First-principles data

barium zinc oxysulfide in Cmcm, #63 | GGA-PBEsol | formation energy -1.87 eV/atom
Hf1 N5 Ti4 in R-3m, #166, Ta<sub>Hf</sub> defect, 1 of 4 replaced | r²SCAN+SOC | density of states within about 0.4 eV of the Fermi level 0.405 states/eV per atom
chalcopyrite lithium indium telluride(1 1 0) slab in I-42d, #122, 6.9 Å thick film | GGA-PBE | electron affinity 3.82 eV
Al1 As2 Ga1 in P3m1, #156, Ge<sub>Al</sub> defect (site 2 of 3), with 8.33% germanium | SCAN (remark: doubtful: the moment doesn't fit the electron count, so bands are partly filled on this k-mesh) | net spin moment of the cell 0.576 μB | largest spin moment on one atom 0.061 μB
C2 Si1 Ta1 in R3m, #160 | MACE-MPA-0 (machine-learned potential) | volume 12.4 Å³/atom
As2 Ba1 Cr2 in I4/mmm, #139 | GGA-PBE | density of states within about 0.4 eV of the Fermi level 0.652 states/eV per atom | largest spin moment on one atom 2.524 μB; vs measured: ordered moment 1.88 μB (ThCr2Si2 type tetragonal, for Cr, 2 K, powder neutron diffraction)
CoAuSe4 in P21/c | SevenNet-l3i5 (machine-learned potential) | bulk modulus 79 GPa
Hf1 N2 W1(11-20) slab in P-6m2, #187, 7.3 Å thick film | GGA-PBEsol | work function 2.90 eV
Co1 Cu1(11-20) slab in R-3m, #166, 6.1 Å thick film | GGA-PBEsol | work function 4.61 eV
indium monosulfide in P6<sub>3</sub>/mmc, #194, free-standing 2D crystal, N = 2 layers | PBE+D3(BJ) | ionization energy 6.13 eV
ThN, (001) film, about 13 Å thick, with Y for the outermost Th | GGA-PBEsol | calculated band gap 0.00 eV
Co1 Fe2 in Fmmm, #69 | GGA-PBE | volume 11.5 Å³/atom